Computed values

compound & space group & system & method & remark & result & measured \\
\hline
SbNbC2 & - & sheet & PBEsol & - & mean nearest-neighbour (NN) spacing 2.083 Å; vertical height h between the lowest and highest atoms 3.641 Å; a-axis length 3.375 Å; average nearest-neighbor distance at the 4-coordinate Nb site 2.036 Å & - \\
Rb$_{2}$MnHgF$_{6}$ & Fm-3m, No. 225 & - & vdW-DF-cx & - & largest local spin magnetic moment μ$_{spin}$ 4.209 μB & - \\
potassium trifluorostannate(II) & Pm-3m, No. 221 & - & LDA & - & reciprocal of the direction-averaged inverse hole effective mass 0.209 mₑ & - \\
Li2TaNbO6 & R3 & at 4 GPa & PBEsol0 & - & theoretical direct band gap 5.865 eV & - \\
ordered W$_{0.5}$Mo$_{0.5}$ & Cmmm, No. 65 & [001] axis strained by +1.6%, remaining dimensions unchanged & AM05 & without LO-TO splitting & maximum zone-center phonon frequency (no LO-TO splitting) 243 cm-1 & - \\
ordered Mg$_{0.4}$Cd$_{0.2}$Zn$_{0.4}$O & R3m, No. 160 & - & SCAN & - & reciprocal of the direction-averaged inverse hole effective mass 1.102 mₑ & - \\
sodium biselenate & P2$_{1}$/c, No. 14 & - & HSE06@PBE & - & theoretical direct band gap 5.804 eV & - \\
SnSi$_{2}$C$_{3}$ & P6$_{3}$mc, No. 186 & - & HSE06@PBE & - & theoretical direct band gap 3.442 eV & - \\
SiSSe & - & nanosheet, constrained to the GeSSe lattice & PET-MAD-S 1.6 (machine-learned potential) & - & lowest zone-center optical phonon frequency (negative if imaginary) 164.0 cm-1 & - \\
magnetite (ferrosoferric oxide) & - & - & r2SCAN & - & near-Fermi-level density of states (DOS, window half-width ≈ 0.4 eV) 0.446 states/eV per atom; spin polarization near the Fermi level -74.52 %; largest local spin magnetic moment μ$_{spin}$ 3.805 μB & ordered moment = 4 μB (powder, for Fe, 298 K, A (tetrahedral) site, room temperature uncertain) \\
CdZn$_{2}$SeTe$_{2}$ & Cm, No. 8 & biaxially strained by +2.4% in the (010) plane & revTPSS & - & theoretical VBM–CBM gap 0.6 eV & - \\
SnSi$_{11}$ & P3m1, No. 156 & -2.25% equibiaxial strain in (0001), other strain components zero & PBEsol & - & near-Fermi-level density of states (DOS, window half-width ≈ 0.4 eV) 0.092 states/eV per atom; energy relative to the unstrained structure 15.26 meV per atom; average in-plane normal stress (+ tensile, − compressive) -5.324 GPa & - \\
MgNiCo$_{4}$O$_{8}$ & F-43m, No. 216 & - & PET-OMat-S (machine-learned potential) & - & Voigt–Reuss–Hill shear modulus 58.46 GPa; Young's modulus E in the Hill approximation 159.2 GPa; single-crystal elastic constant C11 241.9 GPa; single-crystal elastic constant C12 167.6 GPa; single-crystal elastic constant C44 79.18 GPa; ν (Hill average) 0.362 & - \\
Ru$_{4}$HgPb & P-6m2, No. 187 & - & PBEsol & - & near-Fermi-level density of states (DOS, window half-width ≈ 0.2 eV) 1.234 states/eV per atom; spin polarization near the Fermi level -14.21 %; largest local spin magnetic moment μ$_{spin}$ 0.858 μB & - \\
ScZn$_{2}$Te$_{3}$Cl & P-6m2, No. 187 & - & PBEsol & - & V/N 23 Å^3/atom & - \\
Ir2GeSi & P21 & -0.75% biaxial strain in the (001) plane & PBE & doubtful & near-Fermi-level density of states (DOS, window half-width ≈ 0.2 eV) 0.119 states/eV per atom & - \\
ordered Ga$_{0.5}$In$_{0.5}$N & Pmc2$_{1}$, No. 26 & Pm configuration, 67% heteroatomic pairs & HSE06@PBE & - & theoretical VBM–CBM gap 1.7 eV & Ga0.5In0.5N (alloy, wurtzite, P63mc): band gap = 1.75 eV (film, 295 K, optical absorption) \\
CuIn$_{3}$As$_{2}$Se$_{2}$ & P-4m2, No. 115 & +3% uniaxial strain parallel to [110] & PBEsol & doubtful & applied uniaxial stress (σ > 0 for tension) 1.397 GPa & - \\
ordered ZnS$_{0.5}$Se$_{0.5}$ & R-3m, No. 166 & - & rev-vdW-DF2 & - & V/N 18 Å^3/atom & - \\
Sn$_{2}$Si$_{3}$CGe$_{4}$ & Imm2, No. 44 & biaxially strained by +1% in the (001) plane & PBEsol & - & near-Fermi-level density of states (DOS, window half-width ≈ 0.2 eV) 0.112 states/eV per atom; energy relative to the unstrained structure 1.604 meV per atom; average in-plane normal stress (+ tensile, − compressive) 1.260 GPa & - \\
CdIn2Se4 & P-42m & +6.75% shear strain between [110] and [001] & LDA & - & energy relative to the unstrained structure 9.278 meV per atom; shearing stress 1.628 GPa & - \\
AgCu$_{2}$Bi & F-43m, No. 216 & - & PET-OMat-S (machine-learned potential) & without LO-TO splitting & maximum zone-center phonon frequency (no LO-TO splitting) 112 cm-1 & - \\
manganese dichloride & C2/m, No. 12 & shear strain of +4.5% between the [010] and [100] directions & LDA & - & theoretical VBM–CBM gap 1.4 eV & - \\
RbMnHg$_{3}$F$_{9}$ & P-6c2, No. 188 & - & PBE+U & - & a-axis length 7.047 Å; unit cell dimension c 13.40 Å & - \\